First-principles data

compound; space group; case; functional; result; measured
ScBa2TaO6; Pmm2; -; MACE-MPA-0 (machine-learned potential); atomic volume 14.5 Å3/atom; -
Cd4Sn2SiGeO12; R-3; -; r²SCAN+rVV10; formation energy per atom -1.80 eV/atom; -
tungsten(IV) sulfide; -; two-dimensional crystal; HSE06; valence band maximum below the vacuum level 6.05 eV; -
cuprite red copper oxide; -; +0.75% biaxial strain in the (001) plane; HSE06+D3(BJ); calculated smallest direct gap 2.013 eV; unstrained Cu2O (cubic cuprite, Pn-3m): band gap = 2.17 eV (4 K, optical spectroscopy)
RbLiNb2O6; R3; -; MACE-MPA-0+D3(BJ) (machine-learned potential); "C44 11.46 GPa; Voigt-Reuss-Hill Poisson ratio ν_VRH 0.266; longitudinal sound speed in the polycrystalline material 4.112 km s⁻¹; transverse sound velocity v_t of the polycrystalline aggregate 2.324 km s⁻¹; Debye temperature from elastic wave velocities 304.8 K"; -
Pb3HfZrSnO9; P3m1; -; PBE; calculated smallest direct gap 3.041 eV; -
Sr2HfSnO6; I4/m; -1% biaxial strain in the (001) plane; MACE-MPA-0 (machine-learned potential); "E(ε) − E(0) 2.430 meV per atom; direction-averaged in-plane stress σ_ip (positive for tension) -2.859 GPa"; -
KCuInS3; Imm2; -; PBE; formation energy per atom -0.36 eV/atom; -